Computed values

LDA run on Mg8Si3Ge (space group Pm-3m, cubic) finished: transverse wave speed c_T in a polycrystalline solid = 4.402 km s⁻¹, Debye temperature derived from elastic moduli = 527.2 K
PBEsol run on calcium dichloride (space group Fm-3m, cubic) finished: directionally averaged hole effective mass (harmonic mean) = 0.900 m₀, G_VRH = 14.90 GPa, VRH-averaged elastic modulus E = 40.13 GPa, elastic constant C11 = 95.14 GPa, elastic constant C12 = 17.73 GPa
PBEsol run on Al4AsBi3 (space group P-4m2, tetragonal) finished: elastic constant C44 = 31.14 GPa, isotropic Poisson ratio (VRH) = 0.283, polycrystalline P-wave velocity = 3.761 km s⁻¹, transverse wave speed c_T in a polycrystalline solid = 2.070 km s⁻¹, Debye temperature derived from elastic moduli = 222.3 K
PET-OMat-S (machine-learned potential) run on TiNiSi (space group F-43m), at 5 GPa finished: V/N = 14 Å^3/atom; vs experimental value: TiNiSi (Pnma) at ambient pressure: volume = 13.19 Å³/atom (diffraction)
LDA run on hcp Y (space group P63/mmc) finished: lowest zone-centre optic mode frequency (negative when imaginary) = 86.31 1/cm
r2SCAN run on rock-salt indium(II) telluride finished: room-temperature resistivity = 25 uOhm cm
HSE06@PBE run on wurtzite ZnTe (space group P63mc), at 6 GPa finished: calculated bandgap = 2.5 eV; vs experimental value: ZnTe (P63mc): band gap = 2.3 eV (nanostructure, micro-photoluminescence of single nanowires at room temperature)
PBE run on beta-carborundum finished: directionally averaged hole effective mass (harmonic mean) = 0.495 m₀; vs experimental value: hole mass = 0.45 m_e (3C)